Simulation summary

Compound	Space group	Case	Functional	Remark	Result	expt.
Ca6Eu	No. 148	(0001) plane strained biaxially by -1.2%	hybrid DFT (HSE06)	-	calculated energy band gap 0.00 eV	-
CdZnSSe	Pmm2	-	hybrid DFT (HSE06)	-	calculated energy band gap 2.06 eV	Cd0.5Zn0.5S0.5Se0.5 (wurtzite, P63mc): band gap 2.45 eV (film, 300 K, optical transmission)
CdSc2Zr	P4/mmm	-	WC	doubtful	mean Fermi speed 2.275 10⁵ m/s	-
CdK2SiTe4	No. 121	(110) plane strained biaxially by +2%	hybrid DFT (HSE06)	-	calculated energy band gap 1.93 eV	-